First-principles data

Q: What does MEAM (force field) give for MnCo (Pm-3m) (+3.6% biaxial strain in the (110) plane, other dimensions held) (remark: without LO-TO splitting)?
A: The highest Γ-point phonon frequency is 217 cm-1.

Task: estimate the PBEsol result for β-Ti$_4$Bi$_2$O$_{11}$.
Answer: mean atomic volume 12.1 Å3/atom
In experiments on Ti4Bi2O11 (C2/m), the volume is 12.24 Å³/atom (diffraction).

Task: estimate the PBEsol result for NiAs-type MgSe (P63/mmc).
Answer: mean atomic volume 20.3 Å3/atom

Q: What does optB88-vdW give for AlYO$_2$S (#99)?
A: The mean atomic volume is 15.0 Å3/atom.

Q: What does MS1 give for Sb$_2$Se$_3$S (#8) (remark: doubtful)?
A: The orientationally averaged effective hole mass (harmonic average) is 0.378 mₑ.

Q: What does r2SCAN-L give for NaIF$_6$ (#148)?
A: The mean atomic volume is 15.3 Å3/atom.

Task: estimate the Stillinger-Weber (force field) result for 8H-ZnS (3 GPa).
Answer: mean atomic volume 19.1 Å3/atom
Experiment gives ZnS (8-layer polytype, P63mc) at ambient pressure a volume of 19.71 Å³/atom (diffraction).

Task: estimate the HSE06 result for CdMgSSe (#160) (-2.25% isotropic strain within the (0001) plane).
Answer: mean atomic volume 25.1 Å3/atom

Q: What does r2SCAN give for AuCu (P-6m2)?
A: The density is 14.55 g/cc, the average nearest-neighbour interatomic distance is 2.696 angstrom, the lattice parameter along the a axis is 2.829 angstrom, the length of lattice vector c is 4.289 angstrom and the mean distance between the gold site and the 12 closest atoms is 2.763 angstrom.
Measurements on AuCu (tetra-auricupride, P4/mmm) find a density of 15.03 g/cm³.

Q: What does mBJ give for B$_3$NP$_2$ (#44)?
A: The orientationally averaged effective hole mass (harmonic average) is 0.338 mₑ.

Task: estimate the r2SCAN result for CuAu3Sn4Sb4 (P-43m).
Answer: density 8.813 g/cc, average nearest-neighbour interatomic distance 2.871 angstrom, lattice parameter along the a axis 6.728 angstrom, average distance d$_{avg}$ from Au to the 8 nearest atoms 2.934 angstrom and average distance d$_{avg}$ from Cu to the 8 nearest atoms 2.853 angstrom

Q: What does r2SCAN give for HgCd$_3$S$_2$Se$_2$ (#160) (+1% isotropic strain within the (10$\bar{1}$0) plane)?
A: The frequency of the lowest Γ-point optical mode (negative values denote imaginary frequencies) is 22.81 cm-1.